Calculated properties

Al2TeO6 [P-31m], +1.5% (11-20) biaxial strain by HSE => unit-cell parameter a 4.794 Å, length of lattice vector c 4.290 Å, ρ 5.465 g/cm^3, average nearest-neighbor distance 1.890 Å, d_min(Al–first shell) 1.880 Å, maximum first-shell Al–neighbour separation r_max 1.913 Å
ReRuFeAl [F-43m], at the lattice parameters of MnRuFeAl by GGA-PBEsol => elastic constant C44 147.0 GPa, highest spin magnetic moment among all atomic sites 1.222 Bohr magnetons, νH 0.431
Hf3ZrP4 [P3m1] by PET-OMAD-S (machine-learned potential) => B0 146 GPa
RuIrCo [P3m1], at 4 GPa by GGA-PBEsol => magnetic moment per atom 0.48 μB/atom
KLaSiSe2S2 [P2_1] by HSE => computed minimum direct energy gap 3.526 eV, mh* (harmonic average over directions) 1.339 m_e
C10H4N4S4 [P2_1/c] by r²SCAN+D3(BJ) => atomic volume 12.8 A^3/atom [measured: volume = 13.06 Å³/atom (291 K, diffraction)]
Ti4WCu3 [P4/mmm], -4.5% (100) biaxial strain by LDA => magnetic moment per atom 0.00 μB/atom
Sc2MnMoO6 [R3] by BEEF-vdW => magnetic moment per atom 0.70 μB/atom
cubic SrSnO3, +1.5% (111) biaxial strain by r²SCAN => CBM effective mass 0.21 m_e
Au7AgCuSn3 [Imm2], +2.4% [010] uniaxial strain by HISS => D(E) averaged from about 0.4 eV below to about 0.4 eV above EF 0.253 states/eV per atom
SrMg3SnN4 [Cm] by PET-OMat-S (machine-learned potential) => lowest ω_opt(Γ) (< 0 if imaginary) 50.31 cm^-1
MnPt2Sb [I4/mmm] by GGA-PBEsol => ρ 14.61 g/cm^3, average nearest-neighbor distance 2.821 Å, unit-cell parameter a 3.989 Å, length of lattice vector c 8.096 Å, mean distance d_avg of the 12 nearest atoms from the Pt site 2.835 Å
KGaGeO4 [C2] by MACE-MPA-0 (machine-learned potential) => B0 48 GPa
In6NP4As [P3m1] by GFN1-xTB (tight binding) => B0 63 GPa
TiSn2S4Se2 [Cm] by MGGAC => computed minimum direct energy gap 1.207 eV
Nb5CrMn6 [Immm] by MACE-MPA-0 (machine-learned potential) (remark: without LO-TO splitting) => ω_max(Γ) 263 cm^-1